Computed values

optPBE-vdW run on Mo2RuIr5Al4 in I4/mmm finished: volume = 14.2 Å^3/atom
HSE12 run on CaH2 (calcium hydride) in P42/mnm finished: computed energy gap = 4.44 eV
DD-RSH-CAM+SOC run on CaZrPbO5 (calcium zirconium lead oxide) in P-1, +2.4% uniaxial deformation along [100], cell otherwise fixed finished: computed energy gap = 3.90 eV
r²SCAN run on intermetallic IrRh2Al3 in Cmmm finished: room-temperature resistivity = 4.6 μΩ·cm
rVV10 run on ordered Mo0.25W0.75Se2 in P-6m2 finished: volume = 23.0 Å^3/atom
rev-vdW-DF2 run on LaYRu2Ge2Si4 in Amm2 (remark: doubtful: it includes the strain energy of another functional's geometry) finished: enthalpy of formation = -0.65 eV atom⁻¹
PBEsol+DMFT run on intermetallic W2CrFe in Fm-3m, constrained to the Ta2CrFe lattice finished: computed energy gap = 0.00 eV
r²SCAN+D3(BJ) run on ScHBrI in P63mc finished: conduction-band effective mass = 1.37 m_0
GGA-PBEsol run on NbAlCo4 in F-43m finished: elastic stiffness c44 = 117.3 GPa, largest on-site spin moment = 0.126 Bohr magnetons, Poisson's ratio νH in the Hill approximation = 0.315, polycrystalline longitudinal sound velocity = 6.682 km/s, polycrystalline shear wave velocity = 3.476 km/s, ΘD (elastic) = 509.0 K
r²SCAN run on cubic LaAlO3 in Pm-3m finished: volume = 10.9 Å^3/atom [expt.: volume 11.11 Å³/atom (diffraction)]
HSE run on intermetallic Ta2RhCo in P4/mmm (remark: doubtful) finished: ⟨vF⟩ = 5.384 10⁵ m/s
GGA-PBEsol run on Cs2Zn2SnTe4 (cesium zinc tin telluride) in C2/m (remark: doubtful) finished: conduction-band effective mass = 0.36 m_0
r²SCAN run on Sr2SnF8 (strontium tin fluoride) in C2/m finished: enthalpy of formation = -3.58 eV atom⁻¹
GGA-PBEsol run on SnS2 (tin sulfide) in Fd-3m, -2.4% axial strain in the [001] direction finished: min. optical phonon freq. at Γ (imag. as negative) = 55.84 cm⁻¹
mBJ run on ordered Mg0.5Cd0.5O in R-3m finished: computed minimum direct energy gap = 3.596 eV
HSE run on Zn2Hg2SeTe3 in P3m1 finished: volume = 30.7 Å^3/atom
AM05 run on Ag2TiCl6 (silver titanium chloride) in R-3 finished: volume = 24.1 Å^3/atom
GGA-PBEsol run on intermetallic Nb4Ru in I4/m finished: density of states N(E) averaged over approximately EF ± 0.2 eV = 0.657 states/eV per atom, shear modulus (VRH average) = 75.99 GPa, isotropic Young's modulus in the Voigt–Reuss–Hill (VRH) scheme = 203.7 GPa, elastic stiffness c11 = 320.3 GPa, elastic stiffness c12 = 165.8 GPa, elastic stiffness c13 = 148.5 GPa
r²SCAN+D3(BJ) run on intermetallic Ti3Pd2Zn in P4mm finished: magnetization M = 0.15 μB per atom
r²SCAN run on CsPdO6Br in P312 finished: computed energy gap = 1.90 eV
GGA-PBEsol run on K3SeO4H in P-43m finished: enthalpy of formation = -1.19 eV atom⁻¹
optB86b-vdW run on Sc3O4Br in P4/mmm finished: computed energy gap = 1.60 eV
HSE run on ordered Ga0.8Al0.2Sb in Imm2 finished: computed minimum direct energy gap = 1.007 eV [expt.: Ga0.8Al0.2Sb (alloy, F-43m): band gap 0.94 eV (300 K, cast ingot, p-type 8.6e17 to 2.8e18 cm-3, optical)]
DD-PBE0 run on ZrAuGa in F-43m finished: computed energy gap = 0.79 eV